Computed values

Task: estimate the r²SCAN+SOC result for Zr2InSn [P4/mmm].
Answer: volume 22.1 Å³/atom

Task: estimate the DFT (PBEsol) result for ZnPb<sub>3</sub>S<sub>2</sub>Se<sub>2</sub> [No. 160] (lattice parameters set to Pb<sub>3</sub>CdS<sub>2</sub>Se<sub>2</sub> values) (remark: without LO-TO splitting).
Answer: highest zone-center phonon frequency 223 cm-1

Q: What does DFT (PBEsol) give for LaPd3Au2 [P6/mmm] (on the lattice of SrPd3Au2)?
A: The resistivity times mean free path, ρλ (along c) is 11.04 10⁻¹⁶ Ω m².

Task: estimate the PET-OMAD-S (machine-learned potential) result for GaAl3SbAs3 [R3m] (-2.4% uniaxial strain along [1-100]).
Answer: energy relative to the unstrained cell 3.775 meV/atom and uniaxial stress, positive in tension -2.067 GPa

Task: estimate the HSE06 hybrid DFT result for PtNaPS<sub>2</sub>O<sub>2</sub> [No. 46].
Answer: computed band gap 3.25 eV

Task: estimate the PET-OMAD-S (machine-learned potential) result for In4Al2PAs5 [P3m1] (remark: without LO-TO splitting).
Answer: highest zone-center phonon frequency 361 cm-1

Q: What does DFT (PBEsol) give for GaVTa [No. 74] (+0.5% biaxial strain parallel to (100))?
A: The lowest optical phonon at the zone centre (negative if imaginary) is 107.0 cm⁻¹.

Q: What does HSE06 hybrid DFT give for AgPbBr3 [P1]?
A: The computed band gap is 3.35 eV.

Task: estimate the HSE06+D3(BJ) result for Pt<sub>2</sub>TaSSe<sub>5</sub> [No. 156] (remark: without LO-TO splitting).
Answer: highest zone-center phonon frequency 346 cm-1

Q: What does PBEsol+DMFT give for TiHfO [No. 156]?
A: The computed band gap is 0.00 eV.

Task: estimate the HSE06 hybrid DFT result for Cu2ZnSnS4 [I-4] (+1.2% biaxial strain in the (001) plane).
Answer: volume 20.4 Å³/atom
As measured, unstrained Cu2ZnSnS4 (I-4) has a volume of 20.02 Å³/atom (293 K, diffraction).

Q: What does r²SCAN+D3(BJ) give for ZrSn2S5Se [P3m1] (-1.6% biaxial strain in the (0001) plane)?
A: The lowest optical phonon at the zone centre (negative if imaginary) is 20.99 cm⁻¹.

Q: What does DFT (PBEsol) give for Mo<sub>4</sub>Ti<sub>3</sub> [No. 160]?
A: The phonon-limited resistivity at 300 K is 37.2 μΩ cm.

Q: What does PET-OMAD-S (machine-learned potential) give for Pt<sub>3</sub>Cu [No. 47]?
A: The shear modulus (Hill average) is 58.34 GPa, the Young's modulus (Hill average) is 161.9 GPa, the Poisson's ratio (Hill average) is 0.387, the longitudinal speed of sound in a polycrystal is 4.093 km/s, the transverse speed of sound in a polycrystal is 1.755 km/s and the elastic Debye temperature is 243.7 K.

Task: estimate the BEEF-vdW result for Al3AsTe2 [C2/m].
Answer: volume 23.1 Å³/atom

Q: What does MN15 give for AlB<sub>2</sub>N<sub>3</sub> [No. 44] (at 6 GPa)?
A: The computed smallest direct gap is 6.500 eV.

Task: estimate the DD-r²SCANH result for GeSi<sub>3</sub>O<sub>8</sub> [No. 12] (lattice parameters set to SnSi<sub>3</sub>O<sub>8</sub> values).
Answer: computed band gap 6.20 eV

Task: estimate the HSE06 hybrid DFT result for HgWO<sub>4</sub> (mercury(II) tungstate) [No. 15].
Answer: computed band gap 3.50 eV

Q: What does HSE06 hybrid DFT give for ZnPbSb2 [I-42d]?
A: The density of states within about 0.4 eV of the Fermi level is 0.068 states/eV per atom.

Q: What does HSE06 hybrid DFT give for Cr<sub>3</sub>Si (trichromium silicide) [No. 223] (-3.6% biaxial strain parallel to (001))?
A: The density of states within about 0.2 eV of the Fermi level is 0.469 states/eV per atom, the energy relative to the unstrained cell is 62.56 meV/atom and the mean in-plane stress, positive in tension is -27.24 GPa.

Task: estimate the r²SCAN+rVV10 result for Sc3BiSe4Te2 [Cm].
Answer: mean electron effective mass 0.67 m_e

Task: estimate the r2SCAN meta-GGA result for Hf2SnSb3 [P-4m2] (+2.25% biaxial strain in the (100) plane, other dimensions held).
Answer: density of states within about 0.2 eV of the Fermi level 0.373 states/eV per atom, energy relative to the unstrained cell 15.87 meV/atom and mean in-plane stress, positive in tension 4.447 GPa

Task: estimate the MACE-MPA-0+D3(BJ) (machine-learned potential) result for Sr<sub>4</sub>AsBiO [No. 107].
Answer: lowest optical phonon at the zone centre (negative if imaginary) 59.53 cm⁻¹

Task: estimate the r2SCAN meta-GGA result for Ni<sub>2</sub>Al<sub>3</sub> [No. 71] (+2% biaxial strain parallel to (100)).
Answer: longest distance from Al to its first shell of neighbours 3.178 Å and strain normal to the (100) plane -1.707 %